First-principles data

compound	space group	method	volume [Å³ per atom]	lab value
CrSe	P63/mmc	BLYP	19	volume 17.69 Å³/atom (diffraction)
Al6PAs5	P3m1	PET-OMAD-S (machine-learned potential)	22	-